Hf₂WMo₃N₆ [No. 156], pressure: 1.5 GPa by r2SCAN meta-GGA → cell length a 2.920 Å, unit-cell parameter c 17.16 Å, mass density 11.96 g/cm3, mean nearest-neighbour distance 2.201 Å, distance from tungsten to the closest atom in its first coordination shell 2.188 Å, longest W–X distance (X = first-shell neighbor) 2.201 Å
Nb₃O₇F [No. 65] by DFT (PBE) → computed minimum vertical band gap 2.322 eV
BaAs₂ [No. 191], in the BaSi₂ lattice by r2SCAN meta-GGA (remark: doubtful) → Fermi-surface average of vF 6.905 10⁵ m/s
Mn₃P₂O₈ [No. 14] by PBE+U → volume 12.6 A^3/atom [expt.: volume 12.00 Å³/atom (diffraction)]
Zr₃Mo₂VN₆ [No. 156] by DFT (PBE) → net magnetization 0.04 Bohr magnetons per atom
InGaTe₂ [No. 187] by PBE+D3(BJ) → cell length a 4.189 Å, unit-cell parameter c 17.15 Å, mass density 5.605 g/cm3, mean nearest-neighbour distance 2.694 Å
LiAuI4 [P21/c], +0.5% biaxial strain in the (001) plane by HSE06@PBE → computed minimum vertical band gap 1.147 eV
Cd₂Hg₂S₂TeSe [No. 6], uniaxial strain ε = +1.6% along [001] by DFT (PBE) → strain-induced change in total energy 0.915 meV per atom, applied uniaxial stress (σ > 0 for tension) 0.664 GPa
InGaAlN₃ [No. 8] by RPBE → conduction-band effective mass 0.18 m₀
lead bromide [No. 136] by DFT (PBE) → volume 39.7 A^3/atom [expt.: PbBr2 (Pnma): volume 30.32 Å³/atom (diffraction)]
Cu₄In₃AlO₈ [No. 10], pressure: 2 GPa by DFT (PBEsol) → volume 12.5 A^3/atom
CSi₃ [No. 156], (0001) biaxial strain, ε = -1% by SevenNet-0 (machine-learned potential) → volume 14.1 A^3/atom
InBAsSb [Pmm2] by MACE-MPA-0 (machine-learned potential) → B0 56 GPa
Ga₄Al₄N₅P₃ [No. 6], uniaxial strain ε = -0.75% along [001] by DFT (PBE) → computed band gap Eg 0.00 eV
GaAlP₂ [No. 115], (001) biaxial strain, ε = -1% by DFT (PBE) → volume 20.6 A^3/atom
AlGaN₂ [No. 156] by DFT-LDA → isotropic shear modulus μ (Hill approximation) 117.1 GPa, E_VRH 295.7 GPa, elastic stiffness constant C11 380.8 GPa, elastic stiffness constant C12 141.7 GPa, elastic stiffness constant C13 104.7 GPa
SnSi₃ [No. 115] by GFN1-xTB (tight binding) → volume 24.1 A^3/atom
α-quartz silica, (0001) biaxial strain, ε = +2.4% by DFT (PBEsol) → lowest q = 0 optical phonon frequency ν_opt (minus sign if imaginary) 105.5 1/cm, one-third of the trace of the high-frequency dielectric tensor 2.421, static refractive index n(0) averaged over directions 1.556, birefringence (ne − no) 0.002 [expt.: unstrained SiO2 (quartz, P3121): refractive index 1.5418 (at 656.3 nm, 293 K), size of the birefringence 0.009 (approximate value); unstrained SiO2 (α-quartz, P3121): electronic permittivity 2.4]
CdHgZnS₃ [No. 44] by SevenNet-l3i5 (machine-learned potential) → isotropic shear modulus μ (Hill approximation) 17.00 GPa, E_VRH 46.34 GPa, Poisson's ratio (Hill) 0.363, speed of sound (longitudinal, polycrystalline) 3.826 km s⁻¹, transverse sound velocity vt of the polycrystalline aggregate 1.776 km s⁻¹, Debye temperature from elastic constants 205.4 K
GaBNP [Pmn21] by PET-MAD-S 1.6 (machine-learned potential) → volume 11.7 A^3/atom
NaCrSe₂ [No. 166], uniaxial strain ε = -0.75% along [11̄00] by DFT (PBEsol) → volume 20.1 A^3/atom [expt.: unstrained NaCrSe2 (R-3m): volume 20.50 Å³/atom (300 K, diffraction)]
AgInTe2 [R3m] by DFT (PBE) → average DOS within approximately ±0.2 eV of the Fermi level 0.195 states/eV per atom
lead telluride, sheet by GLLB-SC → computed band gap Eg 1.96 eV
GaAlO3 [Cm], -3% biaxial strain in the (001) plane by DFT (PBEsol) → cell length a 11.68 Å, cell parameter along the b axis 2.894 Å, unit-cell parameter c 5.859 Å, mass density 5.001 g/cm3, mean nearest-neighbour distance 1.816 Å, distance from gallium to the closest atom in its first coordination shell 1.814 Å
SnGePCl, sheet, biaxially strained in plane by +0.75% by DFT (PBEsol) (remark: doubtful) → mh* (harmonic average over directions) 0.503 m₀
Ti₄N₄SO [No. 8] by DFT (PBEsol) → distance from titanium to the closest atom in its first coordination shell 1.815 Å, longest Ti–X distance (X = first-shell neighbor) 1.916 Å
titanium dioxide [No. 152], [0001] axis strained by +1%, remaining dimensions unchanged by GFN1-xTB (tight binding) → mh* (harmonic average over directions) 2.638 m₀, strain-induced change in total energy 0.470 meV per atom, applied uniaxial stress (σ > 0 for tension) 0.887 GPa [expt.: unstrained TiO2 (anatase, I41/amd): hole mass 0.8 m_e]
Pb₂NiMoO₆ [No. 225] by HSEsol → computed band gap Eg 2.65 eV
MnFeCo₂Ni₄ [No. 25] by DFT (PBEsol) → longest Co–X distance (X = first-shell neighbor) 2.485 Å
NaCl-type silver chloride, [001], [110] shear strain component = +4.5% by DFT (PBEsol) → total (electronic + ionic) dielectric constant 12.3 [expt.: unstrained AgCl (Fm-3m): static permittivity 11.1]
HfWO₅ [No. 5], (100) biaxial strain, ε = +3.6% by r2SCAN meta-GGA → volume 12.9 A^3/atom
Sn₅C₄Ge [No. 160] by DFT-LDA → volume 17.9 A^3/atom